First-principles data

When Au2 O3 (Fdd2) is calculated with DFT-PBE, the volume is 13.9 Å³/atom. Experiment gives Au2 O3 (Fdd2) a volume of 12.95 Å³/atom (diffraction).
We ran PET-OMat-S (machine-learned potential) on Ge1 O6 Si2 (C2) (+0.5% uniaxial strain along [010]) and found that its volume is 13.7 Å³/atom.
When Ge (R-3) (at 8 GPa) is calculated with DFT-PBEsol, the volume is 18.6 Å³/atom. When Ge (Fd-3m) at ambient pressure is measured, the volume is 22.63 Å³/atom (diffraction).
We ran GFN1-xTB (tight binding) on As1 Ga1 In1 P1 (P3m1) (+1.2% biaxial strain in the (0001) plane) and found that its volume is 24.8 Å³/atom.
When Hf1 S2 Se2 Sn1 (Cm) (+1.6% biaxial strain in the (001) plane) is calculated with optB88-vdW, the volume is 26.3 Å³/atom.
When Hf1 O6 Pb2 Zr1 (R3m) (at 3 GPa) is calculated with DFT-PBE, the volume is 14.5 Å³/atom.
We ran DFT-r2SCAN on Ag3 Al1 Cu3 Sn1 (Pm) (+3.6% biaxial strain in the (001) plane) and found that its volume is 16.0 Å³/atom.
When TiZrO4 (R-3m) (at 3 GPa) is calculated with SevenNet-0 (machine-learned potential), the volume is 10.3 Å³/atom.
We ran PBE+D3(BJ) on Bi1 S1 Sb1 Te2 (R3m) and found that its volume is 29.5 Å³/atom.
We ran DFT-PBEsol on Ca1 La2 O6 Zr1 (P21/c) and found that its volume is 14.3 Å³/atom.
We ran GFN1-xTB (tight binding) on Sn3Ge5 (P3m1) (at 1 GPa) and found that its volume is 27.1 Å³/atom.
We ran r2SCAN+D4 on NaCl-type AgCl and found that its volume is 20.9 Å³/atom. As measured, AgCl (Fm-3m) has a volume of 21.33 Å³/atom (diffraction).
We ran PET-OMat-S (machine-learned potential) on Co2 Ni1 Pt1 (Pmmm) and found that its volume is 12.2 Å³/atom.
When Mo1 N3 W2 (Amm2) (-1.5% biaxial strain in the (010) plane) is calculated with MACE-MPA-0 (machine-learned potential), the volume is 9.7 Å³/atom.
We ran PET-MAD-S 1.6 (machine-learned potential) on Ge1 Ir1 Ni3 Si3 (R3) (at 4.5 GPa) and found that its volume is 11.8 Å³/atom.
We ran rev-vdW-DF2 on Pb2Si3C3Sn2 (P3m1) and found that its volume is 18.7 Å³/atom.
We ran PBE+D3(BJ) on Mo1 Re1 S4 (P-6m2) and found that its volume is 17.0 Å³/atom.
We ran RPBE on cubic BAs (F-43m) and found that its volume is 14.5 Å³/atom. When BAs (F-43m) is measured, the volume is 13.63 Å³/atom (diffraction).
When C6 Si5 Ta1 (P3m1) (-2.4% biaxial strain in the (11-20) plane) is calculated with PET-OMat-S (machine-learned potential), the volume is 10.7 Å³/atom.
When O5 Sn1 W1 (Pmm2) (at 8 GPa) is calculated with DFT-PBEsol, the volume is 13.4 Å³/atom.
We ran PBE+D3(BJ) on Mo1 S4 W1 (P-6m2) (+2.25% biaxial strain in the (0001) plane) and found that its volume is 18.0 Å³/atom.
When Cd4 S1 Se1 Te2 (Pm) is calculated with revPBE+D3(BJ), the volume is 30.2 Å³/atom.
When GaB3N2As2 (P3m1) is calculated with GFN1-xTB (tight binding), the volume is 12.2 Å³/atom.
When BaI2 (P-62m) is calculated with PBE+D3(BJ), the volume is 41.0 Å³/atom. In the lab, BaI2 (Pnma) shows a volume of 42.18 Å³/atom (diffraction).